First-principles data

1. Mg2OCl2 (space group R-3m): optB86b-vdW E_f -2.3 eV per atom; vs expt.: Mg2OCl2 (phase not stated): formation enthalpy = -1306.8 kJ/mol (298 K)
2. scheelite-type KTcO4 (space group I41/a): r2SCAN E_f -1.9 eV per atom; vs expt.: formation enthalpy = -1022 kJ/mol, or -1.766 eV/atom (assessed cycle from measured solution and combustion enthalpies)
3. NbPS (space group Immm): r2SCAN E_f -1.0 eV per atom
4. PbHgTh2N2 (space group P4mm): r2SCAN E_f -1.3 eV per atom
5. LaSmThAl6 (space group P6mm): PBEsol E_f -0.4 eV per atom
6. Hf2SnN MAX phase (space group P63/mmc): r2SCAN E_f -1.1 eV per atom
7. Ba2CaC6O6N6 (space group R-3): r2SCAN E_f -1.4 eV per atom
8. Li2ZnO2 (space group P42/nmc): r2SCAN E_f -1.8 eV per atom
9. ZrNF (space group P4/nmm): HSE06+D3 E_f -2.6 eV per atom
10. ordered K0.5Li0.5BiO3 (space group R3): r2SCAN E_f -1.3 eV per atom
11. HfIrPd2 (space group P4/mmm): r2SCAN E_f -0.8 eV per atom
12. Cs10Cd2O7 (space group P-1): r2SCAN E_f -1.2 eV per atom
13. Nd3CuAl5 (space group P-62m), spin polarization neglected: r2SCAN E_f -0.5 eV per atom
14. HfNi6Sb (space group Fm-3m): r2SCAN E_f -0.2 eV per atom
15. Tl(AsF6)F2 (space group P1): r2SCAN+rVV10 E_f -2.2 eV per atom
16. CsPbI3 (space group P4/mmm): r2SCAN+rVV10 E_f -1.1 eV per atom; vs expt.: CsPbI3 (Pnma): formation enthalpy = -538.9 kJ/mol (solution calorimetry in DMSO)